Calculated properties

Formula; Space group; observed; Functional; Remark; Calculated VBM–CBM gap [eV]
CuZnGaTe3; Cm; -; hybrid DFT (HSE06); -; 1.10
wurtzite GaP; P63mc; GaP (P63mc): band gap = 2.19 eV (nanostructure, film, 10 K, photoluminescence excitation); hybrid DFT (HSE06); -; 2.17
WHg7As8P8; P1; -; hybrid DFT (HSE06); -; 0.00
Ag2NiF4; Pbam; -; DFT (r2SCAN); -; 1.16
BaSrV4N8; P-31m; -; hybrid DFT (HSE06); -; 2.27
CdAlSbTe; R3m; -; G0W0 with spin-orbit coupling; -; 1.74
Ag2CdO4; I4_1/a; -; hybrid DFT (HSE06); -; 2.15
Zn2GaO2N; Cmc2_1; -; hybrid DFT (HSE06); -; 2.64
Gd11ScAl20O48; F222; -; hybrid DFT (HSE06); -; 5.89
KTl2CuO2; Pnnm; -; r²SCAN+rVV10; -; 0.38
BaIn2Te2Se2; Cccm; -; hybrid DFT (HSE06); -; 2.33
Mo3Co3N; Fd-3m; -; hybrid DFT (HSE06); -; 0.00
BiAlO3; Pcca; -; hybrid DFT (HSE06); -; 3.50
ZnIn2SnP4; I-42m; -; hybrid DFT (HSE06); -; 1.46
Al3O3N; R-3m; -; hybrid DFT (HSE06); -; 5.86
Sc3CuGa2; Cmcm; -; DFT (r2SCAN); -; 0.00
ilmenite-type TlSbO3; R-3; -; DD-r²SCANH with spin-orbit coupling; -; 3.98
ScHf3N2; P6_3/mmc; -; hybrid DFT (HSE06); -; 0.00
TlHoS2; R-3m; -; hybrid DFT (HSE06); 4f levels left out; 1.98
cooperite (PtS); -; optical gap = 1.4 eV (at an unstated temperature, by diffuse reflectance); hybrid DFT (HSE06); -; 1.66
Cs2Cd3Te4; Ibam; band gap = 2.45 eV (direct); DD-RSH-CAM with spin-orbit coupling; -; 2.80
InGaSnO5; Pnma; -; hybrid DFT (HSE06); -; 3.36
In7AlP8; F-43m; -; DD-r²SCANH with spin-orbit coupling; -; 1.85
K2SrNb5SbCl18; P1; -; hybrid DFT (HSE06); -; 1.60
Co2P2O7; P2_1/c; -; hybrid DFT (HSE06); -; 4.94
Li2SmAu3; P63/mmc; -; DFT (r2SCAN); 4f levels left out; 0.00
Bi3SbTe2; P3m1; -; hybrid DFT (HSE06); -; 0.00
CuIn2AsTe2; Cc; -; hybrid DFT (HSE06); -; 0.70
Mg3TeO6; R-3; -; hybrid DFT (HSE06); -; 5.10
TiVI6; P-31m; -; hybrid DFT (HSE06); -; 1.29
Cs6MgTe4; P6_3mc; -; hybrid DFT (HSE06); -; 2.45
Pd4H3; R-3m; -; r²SCAN+rVV10; -; 0.00